Calculated properties

- monoclinic Hf2Nb2CN2 (C2), B replacing C, 1/5 substitution: r²SCAN lattice constant a 6.352 Å, lattice constant b 8.982 Å, lattice constant c 4.448 Å, mean distance from the doped site to its 6 nearest neighbours 2.267 Å, change in volume per atom 0.654 %
- B-type Lu2O3: HSE lattice constant a 13.79 Å, lattice constant b 3.399 Å, lattice constant c 8.439 Å
- triclinic AlGe9Si2 (P1), pair in the middle configuration: r²SCAN lattice constant a 7.948 Å, lattice constant b 7.991 Å, lattice constant c 10.61 Å, shortest distance between the two Al atoms 3.863 Å
- cubic Cu6MoO8 (copper molybdenum oxide) (Pm-3), As replacing O, 1/16 substitution: r²SCAN (remark: doubtful) lattice constant a 5.491 Å, mean distance from the doped site to its 4 nearest neighbours 2.448 Å, change in volume per atom 3.287 %
- monoclinic MgCd2STe2 (Cm), Sb replacing Te (next to 2 Cd and 2 Mg), 1/12 substitution: r²SCAN lattice constant a 14.80 Å, lattice constant b 4.375 Å, lattice constant c 6.346 Å, mean distance from the doped site to its 4 nearest neighbours 2.778 Å, change in volume per atom -0.059 %
- orthorhombic Cs4Au2AsBi (Amm2), Sb replacing Bi, 1/4 substitution: HSE lattice constant a 7.180 Å, lattice constant b 11.53 Å, lattice constant c 7.973 Å, mean distance from the doped site to its 2 nearest neighbours 2.672 Å, change in volume per atom -0.622 %
- CuSbSe (P213): GGA-PBEsol lattice constant a 6.216 Å
- trigonal Cd4Zn2S5Te (P3m1), Li replacing Zn (next to 4 S), 1/6 substitution: r²SCAN lattice constant a 4.125 Å, lattice constant c 20.33 Å, mean distance from the doped site to its 4 nearest neighbours 2.551 Å, change in volume per atom 0.319 %
- cubic Sc2CrH6 (scandium chromium hydride) (Fm-3m): r²SCAN lattice constant a 6.539 Å
- trigonal NbMoSe3Te (P-3m1), As replacing Se (site 3 of 3), 1/18 substitution: r²SCAN+rVV10 lattice constant a 3.441 Å, lattice constant c 26.46 Å, mean distance from the doped site to its 3 nearest neighbours 2.551 Å, change in volume per atom -0.360 %
- rhombohedral Li2TiTeO6 (R3), Ta replacing Ti, 1/4 substitution: r²SCAN lattice constant a 5.077 Å, lattice constant c 13.49 Å, mean distance from the doped site to its 6 nearest neighbours 1.978 Å, change in volume per atom 1.974 %
- CaSnO3 (R-3), Lu substituting for Ca, 12.5% Lu: r²SCAN lattice constant a 5.537 Å, lattice constant c 15.17 Å, mean distance from the doped site to its 6 nearest neighbours 2.267 Å, change in volume per atom 0.402 %
- trigonal ordered Sn0.6Ge0.4S0.4Se1.6 (P-3m1), Bi replacing S, 1/6 substitution: rVV10 lattice constant a 3.929 Å, lattice constant c 27.92 Å, mean distance from the doped site to its 3 nearest neighbours 3.094 Å, change in volume per atom 0.420 %
- trigonal InSiTe3 (P-31m), Gd replacing In, 1/6 substitution: rVV10 lattice constant a 7.238 Å, lattice constant c 7.211 Å, mean distance from the doped site to its 6 nearest neighbours 3.141 Å, change in volume per atom 1.314 %
- CaMg5Sn6, (010) film, about 14 Å thick ({110} on the underlying tetragonal axes): GGA-PBEsol lattice constant a 4.600 Å, lattice constant b 9.719 Å, mean distance to the nearest neighbour 3.100 Å, height between the outermost atoms 12.00 Å
- monoclinic Cs3BP2 (C2/c): r²SCAN lattice constant a 9.875 Å, lattice constant b 9.733 Å, lattice constant c 9.922 Å, density 3.491 g/cm³, mean distance to the nearest neighbour 2.615 Å, β of the conventional cell 109.8 °; vs expt.: a = 9.834, b = 9.674, c = 9.859 Å (on the paper's own axes); Cs3BP2 (monoclinic): density = 3.548 g/cm³ (single crystal, X-ray density)
- Y6PtTe3S2 (C2/m): r²SCAN lattice constant a 7.208 Å, lattice constant b 12.48 Å, lattice constant c 7.398 Å
- monoclinic BaPt3 intermetallic (C2/m): r²SCAN lattice constant a 9.719 Å, lattice constant b 5.612 Å, lattice constant c 9.515 Å
- tetragonal ZrNbVN (zirconium niobium vanadium nitride) (P4mm): r²SCAN lattice constant a 3.263 Å, lattice constant c 10.69 Å, density 7.268 g/cm³, mean distance to the nearest neighbour 2.261 Å, mean distance from V to its nearest neighbour 2.333 Å
- trigonal SnPt4Se10 (tin platinum selenide) (P-3m1), Bi replacing Sn, 1/4 substitution: r²SCAN+D3(BJ) lattice constant a 3.761 Å, lattice constant c 26.80 Å, mean distance from the doped site to its 6 nearest neighbours 2.819 Å, change in volume per atom -0.662 %
- tetragonal Ti3Pd5 intermetallic (P4/mmm), Cd replacing Pd (next to 5 Pd and 5 Ti), 5% Cd doping: r²SCAN lattice constant a 3.287 Å, lattice constant c 11.48 Å, mean distance from the doped site to its 10 nearest neighbours 2.795 Å, change in volume per atom 0.945 %
- chalcopyrite AgInS2, Mo replacing In, 1/8 substitution: r²SCAN lattice constant a 5.861 Å, lattice constant c 11.33 Å, mean distance from the doped site to its 4 nearest neighbours 2.317 Å, change in volume per atom -1.085 %
- tetragonal Cs2CdGeTe4 (I-42m): HSE lattice constant a 9.244 Å, lattice constant c 7.470 Å, density 5.001 g/cm³, mean distance to the nearest neighbour 2.926 Å, shortest distance between two atoms 2.610 Å
- tetragonal In6GaBi intermetallic (P4/mmm), Pb replacing In (next to 4 Ga and 8 In), 1/24 substitution: r²SCAN lattice constant a 4.906 Å, lattice constant c 8.817 Å, mean distance from the doped site to its 12 nearest neighbours 3.352 Å, change in volume per atom 0.925 %